Calculated properties

formula, space group, case, theory, result, observed
PbSb2O6-type CaSb2O6, P-31m, -, r²SCAN, ΔHf -2.07 eV atom⁻¹, -
CaPdGa6, P4/mmm, -, r²SCAN, volume 18.8 A^3/atom, -
Ta3V7Si6, P-62m, -, r²SCAN, net magnetization 0.20 μ_B/atom, -
orthorhombic FeInSn, No. 70, -, "r2SCAN+DMFT at 600 K with a fixed double counting, paramagnetic", band gap of the paramagnetic state from DMFT 0.0 eV; highest DMFT-calculated instantaneous local moment along the quantization axis 2.17 μB; largest long-lived local moment of the paramagnet along a single axis from dynamical mean-field theory 1.49 μB, -
triclinic Rb2Sb4S7, No. 2, -, r2SCAN+rVV10, ΔHf -0.66 eV atom⁻¹, -
LiV(PO4)F, P-1, -, r2SCAN+U+rVV10, ΔHf -2.73 eV atom⁻¹, -
WZ indium(III) arsenide, -, -, r2SCAN+rVV10, volume 28.1 A^3/atom, InAs (F-43m): volume = 27.79 Å³/atom (diffraction)
tetragonal CuZn2AlS4(0 0 1) surface, No. 121, -, r²SCAN, E_surf 0.77 J/m^2, -
Ta2Mn, I4/mmm, -, r²SCAN, shear modulus μ 111 GPa; Young's modulus (Y) 287 GPa, -
cubic Ca4Rh7Bi6, No. 229, -, r²SCAN, ρ_calc 9.89 g/cc; signed distance to the hull of all other phases (positive above) -54 meV/atom; cohesive energy 4.08 eV atom⁻¹; DOS at the Fermi level 0.36 per eV per atom, -
monoclinic ZrV3O9, No. 5, -, r2SCAN+U, volume 13.6 A^3/atom, -
orthorhombic CoGa6Sn2, No. 38, no spin, r²SCAN, ρ_calc 7.08 g/cc; cohesive energy 3.11 eV atom⁻¹; DOS at the Fermi level 0.325 per eV per atom, -
tetragonal YTh2Si2(1 0 0) surface, No. 127, -, r²SCAN, E_surf 1.34 J/m^2, -
orthorhombic MgFeCrO4, No. 74, start: r²SCAN, DFT (r2SCAN), r²SCAN bandgap before the G₀W₀ correction 0.73 eV, -
Ti3VMo, P21/m, -, r²SCAN, computed energy band gap 0.00 eV, -
orthorhombic NiIrO4, No. 65, -, "r2SCAN+DMFT at 600 K, paramagnetic", DMFT local moment μ_loc (instantaneous) 1.511 μB; DMFT local moment m_loc on long timescales 0.98 μB; band gap of the paramagnetic state from DMFT 0.0 eV, -